DFT results

Q: What does HSE06@PBE give for Si3N4 (P31c) (on the lattice of Ge3N4)?
A: The computed smallest valence-to-conduction band gap at the same k-point is 4.677 eV.
In experiments on unstrained Si3N4 (P31c), the optical gap is 5.6 eV (powder, diffuse reflectance edge).

Task: estimate the DFT-PBE result for CdGeNP (P3m1, #156).
Answer: computed smallest valence-to-conduction band gap at the same k-point 0.369 eV

Task: estimate the DFT-PBE result for CuIn₅Se₈ (P-42m, #111) (-2% equibiaxial strain in (001)) (remark: doubtful: the gap is so narrow that the bands may be crossed or inverted).
Answer: computed smallest valence-to-conduction band gap at the same k-point 0.144 eV
In experiments on CuIn5Se8 (P-42m), the band gap is 1.32 eV (film).

Task: estimate the HSE06@PBE result for GaAlO₃ (R-3c, #167).
Answer: computed smallest valence-to-conduction band gap at the same k-point 4.516 eV
Measurements on GaAlO3 (alloy, R-3c) find a band gap of 6.45 eV (film, XPS energy-loss onset).

Q: What does PBE0@PBE give for Ca₂BeF₆ (Immm, #71)?
A: The computed smallest valence-to-conduction band gap at the same k-point is 9.088 eV.

Task: estimate the GLLB-SC result for HgPNI₂ (Amm2, #38) (under an applied pressure of 3 GPa).
Answer: computed smallest valence-to-conduction band gap at the same k-point 1.402 eV

Q: What does GW (G0W0@LDA) give for hexagonal ZnS (+2.4% uniaxial strain parallel to [11-20])?
A: The computed smallest valence-to-conduction band gap at the same k-point is 3.356 eV.
Measurements on unstrained ZnS (2H, P63mc) find a band gap of 3.91 eV (2 K, gap at Gamma).

Task: estimate the GW (G0W0@PBE) result for NaSi₂N₃ (Cmc2₁, #36).
Answer: computed smallest valence-to-conduction band gap at the same k-point 6.136 eV

Task: estimate the HSE06@PBE result for gamma-TeO₂ (P2₁2₁2₁, #19) (+1.5% equibiaxial strain in (001)).
Answer: computed smallest valence-to-conduction band gap at the same k-point 4.360 eV
Experimentally, unstrained TeO2 (alpha-TeO2 (paratellurite), P41212) has a smallest direct gap of 3.79 eV (powder, diffuse reflectance spectroscopy).

Task: estimate the DFT-PBEsol result for YF3 (Pm-3m).
Answer: computed smallest valence-to-conduction band gap at the same k-point 7.803 eV

Q: What does GLLB-SC give for ZnGa2S4 (P-42m)?
A: The computed smallest valence-to-conduction band gap at the same k-point is 3.625 eV.

Q: What does DFT-PBE give for ordered Ba₀.₅Sr₀.₅ZrO₃ (Amm2, #38) (+0.5% equibiaxial strain in (001))?
A: The computed smallest valence-to-conduction band gap at the same k-point is 3.499 eV.

Q: What does HSEsol give for CsLiO (P6₃/mmc, #194)?
A: The computed smallest valence-to-conduction band gap at the same k-point is 3.160 eV.

Task: estimate the HSE06@PBE result for Zr₃SSe₅ (P3m1, #156).
Answer: computed smallest valence-to-conduction band gap at the same k-point 1.930 eV

Task: estimate the hybrid DFT (HSE06) result for SrLa3As3S (P-6m2).
Answer: computed smallest valence-to-conduction band gap at the same k-point 1.542 eV

Q: What does GW (G0W0@LDA) give for ordered Cs₀.₅Li₁.₅S (P-3m1, #164) ((0001)-plane biaxial strain: +2%, cell clamped out of plane)?
A: The computed smallest valence-to-conduction band gap at the same k-point is 4.619 eV.

Q: What does LAK give for SnSi2 (I-4m2)?
A: The computed smallest valence-to-conduction band gap at the same k-point is 0.751 eV.

Task: estimate the RPBE result for Hf₂ZrGeO₈ (R3m, #160).
Answer: computed smallest valence-to-conduction band gap at the same k-point 2.411 eV

Task: estimate the DFT-PBEsol result for LiNbS3 (R3c) (+1.5% biaxial strain in the (0001) plane).
Answer: computed smallest valence-to-conduction band gap at the same k-point 1.003 eV

Task: estimate the DFT (r2SCAN) result for La₂ScAlO₆ (C2/m, #12) (lattice fixed to that of La₂LuAlO₆).
Answer: computed smallest valence-to-conduction band gap at the same k-point 4.572 eV

Task: estimate the DFT-PBEsol result for Mg2PCl (R3m).
Answer: computed smallest valence-to-conduction band gap at the same k-point 0.214 eV

Task: estimate the hybrid DFT (HSE06) result for YScAlN3 (P3m1).
Answer: computed smallest valence-to-conduction band gap at the same k-point 2.592 eV

Q: What does DFT (r2SCAN) give for cubic BaTiO3 (Pm-3m) (-1.5% biaxial strain in the (001) plane)?
A: The computed smallest valence-to-conduction band gap at the same k-point is 2.261 eV.
Measurements on unstrained BaTiO3 (Pm-3m) find a band gap of 3.41 eV (thermal gap from high-temperature equilibrium conductivity (above 600 C), conductivity minimum vs PO2).

Q: What does PBE0@PBE give for corundum-type In₂O₃ (R-3c, #167) (-1.5% equibiaxial strain in (0001))?
A: The computed smallest valence-to-conduction band gap at the same k-point is 3.449 eV.
In the lab, unstrained In2O3 (Ia-3) shows a band gap of 2.61 eV.